First-principles data

* trigonal SiO2 in P3121, under biaxial strain of +3.6% in the (0001) plane: PBEsol mean atomic volume 13.7 Å³/atom [experiment: unstrained SiO2 (P3221): volume = 12.55 Å³/atom (diffraction)]
* cubic Cr6Ru4Ni2B in Fd-3m: PBE lattice parameter a 10.85 Å
* α-AlH3, uniaxial [0001] strain of -1%: HSE06@PBE computed energy gap 3.31 eV [experiment: unstrained AlH3 (R-3c): optical gap = 3.72 eV (powder, UV-vis diffuse reflectance absorption edge)]
* LiAgCl2 in R-3m: PET-MAD-S 1.6 (machine-learned potential) lowest optical phonon frequency at Γ (imaginary shown as negative) 83.90 cm^-1
* rhombohedral ordered Sc0.5Al0.5N in R-3m, under biaxial strain of +2% in the (11-20) plane: PBE hole effective mass (harmonic mean over directions) 0.469 mₑ, total energy per atom referenced to zero strain 11.92 meV/atom, mean in-plane stress (negative in compression) 9.453 GPa
* cubic Li2ZnAl in Fm-3m: PBE mean atomic volume 15.1 Å³/atom
* rhombohedral ordered In0.5Al0.5Bi in R-3m, uniaxial [0001] strain of +3%: AM05 near-Fermi-level density of states (DOS, window half-width ≈ 0.2 eV) 0.592 states/eV per atom, Fermi-surface average of v_F 8.214 10⁵ m/s
* orthorhombic YBa2Cu3O7 in Pmmm, applied [010]–[100] shear of +0.75%: PBEsol near-Fermi-level density of states (DOS, window half-width ≈ 0.4 eV) 0.313 states/eV per atom, total energy per atom referenced to zero strain 0.213 meV/atom, shear component of the stress tensor 0.675 GPa
* BiSbS3, sheet: HSE06@PBE (remark: doubtful) VBM depth below vacuum 6.44 eV
* YZr3 in Pm-3m: MACE-MPA-0 (machine-learned potential) B_0 74 GPa
* B2 YRh in Pm-3m, -2.25% uniaxial strain along [001]: PET-OMAD-S (machine-learned potential) lowest optical phonon frequency at Γ (imaginary shown as negative) 147.7 cm^-1
* orthorhombic CuGaO2 in Cmc21: PBEsol distance from O to its farthest first-shell neighbor 2.090 Å
* Al2AsSb in R3m: PET-OMat-S (machine-learned potential) mean atomic volume 26.8 Å³/atom
* tetragonal LaBiAl2O6 in P4/nbm: PBE mean atomic volume 11.1 Å³/atom
* monoclinic Sr5V2BiO10 in Cm: PBE+U maximum site-projected spin moment 1.780 μB
* calcite-type GaBO3 in R-3c: PBE computed energy gap 3.82 eV
* cubic CeZrNi4 in F-43m, uniaxial [111] strain of +1%: SevenNet-0 (machine-learned potential) total energy per atom referenced to zero strain 0.458 meV/atom, σ (uniaxial, tension positive) 0.997 GPa
* monoclinic HfWNb2Si4 in Pm: PBE theoretical density 8.755 g cm⁻³, average nearest-neighbour interatomic distance 2.548 Å, lattice parameter a 4.983 Å, unit-cell parameter b 3.969 Å, unit cell dimension c 6.334 Å, lattice angle β of the conventional cell 90.22 deg
* monoclinic Pt2CoRuSi4 in Pm: PBE formation energy per atom -0.63 eV atom⁻¹
* zinc-blende ZnS in F-43m: GW (G₀W₀@LDA) computed energy gap 3.15 eV [experiment: band gap = 3.6 eV (sphalerite)]
* tetragonal ordered Ba0.5Sr0.5NbO3 in P4/mmm: SevenNet-l3i5 (machine-learned potential) (remark: without LO-TO splitting) top zone-centre optical mode 611 cm^-1
* monoclinic K4CuAlF8 in C2/m: PBEsol+D3(BJ) computed minimum direct band gap 1.780 eV
* anatase TiO2 in I41/amd, uniaxial [001] strain of -2.25%: Buckingham (force field) total energy per atom referenced to zero strain 3.088 meV/atom, σ (uniaxial, tension positive) -3.917 GPa
* orthorhombic InBAsSb in Pmm2: PBE+D4 mean atomic volume 23.0 Å³/atom
* orthorhombic Co2Ge in Pnma: PBEsol net magnetic moment μ 0.25 μB per atom
* rhombohedral Sr4PdO6 in R-3c: PBE lowest optical phonon frequency at Γ (imaginary shown as negative) 77.38 cm^-1, average ε_∞ 4.977, long-wavelength index of refraction (isotropic average) 2.231
* tetragonal Ba2PbSnO6 in P4/mmm: optB88-vdW (remark: doubtful) near-Fermi-level density of states (DOS, window half-width ≈ 0.2 eV) 0.086 states/eV per atom
* Li2NbBiSe6 in R-3, at 1.5 GPa: r2SCAN near-Fermi-level density of states (DOS, window half-width ≈ 0.2 eV) 0.539 states/eV per atom
* cubic TaB in Fm-3m: CHGNet 0.3.0 (machine-learned potential) (remark: without LO-TO splitting) top zone-centre optical mode 366 cm^-1
* HfZrN2 in C2/m, +1.2% shear strain between [100] and [010]: PBEsol average nearest-neighbour interatomic distance 2.244 Å, shortest Zr–neighbor distance in the first coordination shell 2.260 Å, distance from Zr to its farthest first-shell neighbor 2.296 Å
* cubic YAu2Cd in Fm-3m: PBEsol near-Fermi-level density of states (DOS, window half-width ≈ 0.2 eV) 0.514 states/eV per atom, Fermi-surface average of v_F 7.413 10⁵ m/s
* hexagonal ZrTi5 in P-6m2, uniaxial [11-20] strain of +1%: LDA near-Fermi-level density of states (DOS, window half-width ≈ 0.2 eV) 1.045 states/eV per atom